Simulation summary

Compound, Symmetry, System, measured, Method, Result
ZnInGaSe3Te, No. 1, -, -, rMGGAC, hole effective mass mh* harmonically averaged over directions 0.447 m₀
rock salt InN, -, -2.4% biaxial strain in the (110) plane, unstrained InN (P63mc): volume 15.39 Å³/atom (diffraction), PBEsol, mean atomic volume 12 Å³/atom
Sr2GeO4, No. 40, -2% biaxial strain in the (010) plane, -, r2SCAN, static dielectric constant ε0 11
B3PAsSb, P3m1, "-2.25% biaxial strain in the (0001) plane, other dimensions held", -, r2SCAN, calculated min. direct gap 1.984 eV